Computed values

* tetragonal hafnium dihydride, +1.6% biaxial strain in the (001) plane: GGA-PBEsol basal-plane ρ_e-ph at 300 K 10.28 micro-ohm cm, phonon resistivity ρ_ph parallel to c at T = 300 K 10.39 micro-ohm cm, dimensionless electron–phonon coupling λ_el-ph 0.180, average distance an electron travels between collisions at 300 K 20.13 nm
* Cu3Au-type ZrIr3, -1.5% biaxial strain in the (001) plane: GGA-PBEsol basal-plane ρ_e-ph at 300 K 8.669 micro-ohm cm, phonon resistivity ρ_ph parallel to c at T = 300 K 9.045 micro-ohm cm, dimensionless electron–phonon coupling λ_el-ph 0.330, average distance an electron travels between collisions at 300 K 11.32 nm
* fluorite-type PtSn2, +1.5% uniaxial strain along [111]: GGA-PBEsol basal-plane ρ_e-ph at 300 K 11.88 micro-ohm cm, phonon resistivity ρ_ph parallel to c at T = 300 K 11.81 micro-ohm cm, dimensionless electron–phonon coupling λ_el-ph 0.345, average distance an electron travels between collisions at 300 K 13.22 nm
* AlB2-type niobium diboride (P6/mmm, #191), -1% uniaxial strain along [0001]: GGA-PBEsol basal-plane ρ_e-ph at 300 K 8.347 micro-ohm cm, phonon resistivity ρ_ph parallel to c at T = 300 K 7.666 micro-ohm cm, dimensionless electron–phonon coupling λ_el-ph 0.681, average distance an electron travels between collisions at 300 K 8.221 nm [observed: unstrained NbB2 (P6/mmm): resistivity = 12 μΩ cm (295 K, handbook value), resistivity = 12 μΩ cm (298 K, probably sintered sample), electron–phonon coupling constant = 0.36 (polycrystal, by McMillan's formula, McMillan formula from calorimetric Tc and Debye temperature)]
* MoW2 (P-3m1, #164), on the lattice of TiW2: GGA-PBEsol basal-plane ρ_e-ph at 300 K 5.383 micro-ohm cm, phonon resistivity ρ_ph parallel to c at T = 300 K 5.281 micro-ohm cm, dimensionless electron–phonon coupling λ_el-ph 0.325, average distance an electron travels between collisions at 300 K 15.23 nm
* zirconium diboride (ZrB2) (P6/mmm, #191), on the lattice of TaB2: r2SCAN meta-GGA basal-plane ρ_e-ph at 300 K 3.145 micro-ohm cm, phonon resistivity ρ_ph parallel to c at T = 300 K 4.016 micro-ohm cm, dimensionless electron–phonon coupling λ_el-ph 0.110, average distance an electron travels between collisions at 300 K 68.96 nm [observed: unstrained ZrB2 (AlB2 type, P6/mmm): resistivity = 9.2 μΩ cm (293 K); unstrained ZrB2 (hexagonal, P6/mmm): resistivity = 9.2 μΩ cm]
* hexagonal hafnium diboride: r2SCAN meta-GGA basal-plane ρ_e-ph at 300 K 4.752 micro-ohm cm, phonon resistivity ρ_ph parallel to c at T = 300 K 5.761 micro-ohm cm, dimensionless electron–phonon coupling λ_el-ph 0.137, average distance an electron travels between collisions at 300 K 45.80 nm [observed: resistivity = 11 μΩ cm, resistivity = 9 μΩ cm (hexagonal)]
* fluorite-type cobalt disilicide (Fm-3m, #225), -1% uniaxial strain along [001]: GGA-PBEsol basal-plane ρ_e-ph at 300 K 8.943 micro-ohm cm, phonon resistivity ρ_ph parallel to c at T = 300 K 9.222 micro-ohm cm, dimensionless electron–phonon coupling λ_el-ph 0.376, average distance an electron travels between collisions at 300 K 10.86 nm [observed: unstrained CoSi2 (Fm-3m): resistivity = 17.2 μΩ cm (single crystal, 298 K, high residual resistivity from defects); unstrained CoSi2 (fluorite, Fm-3m): resistivity = 15 μΩ cm (298 K, approximate)]
* Li5Sn2 (R-3m, #166): GGA-PBEsol basal-plane ρ_e-ph at 300 K 16.02 micro-ohm cm, phonon resistivity ρ_ph parallel to c at T = 300 K 17.04 micro-ohm cm, dimensionless electron–phonon coupling λ_el-ph 0.266, average distance an electron travels between collisions at 300 K 14.95 nm
* TaMo (P4/nmm, #129), on the lattice of WMo: GGA-PBEsol basal-plane ρ_e-ph at 300 K 3.840 micro-ohm cm, phonon resistivity ρ_ph parallel to c at T = 300 K 4.252 micro-ohm cm, dimensionless electron–phonon coupling λ_el-ph 0.249, average distance an electron travels between collisions at 300 K 17.92 nm
* AlB2-type yttrium diboride: GGA-PBEsol basal-plane ρ_e-ph at 300 K 12.14 micro-ohm cm, phonon resistivity ρ_ph parallel to c at T = 300 K 14.91 micro-ohm cm, dimensionless electron–phonon coupling λ_el-ph 0.381, average distance an electron travels between collisions at 300 K 10.03 nm [observed: resistivity = 39 μΩ cm (single crystal, in the basal plane, 293 K), resistivity = 39 μΩ cm (298 K)]
* Hf2TaC3 (P-3m1, #164): GGA-PBEsol basal-plane ρ_e-ph at 300 K 18.31 micro-ohm cm, phonon resistivity ρ_ph parallel to c at T = 300 K 16.65 micro-ohm cm, dimensionless electron–phonon coupling λ_el-ph 0.446, average distance an electron travels between collisions at 300 K 7.803 nm, lowest Γ-point phonon frequency excluding acoustic modes (imaginary reported as negative) 107.1 cm-1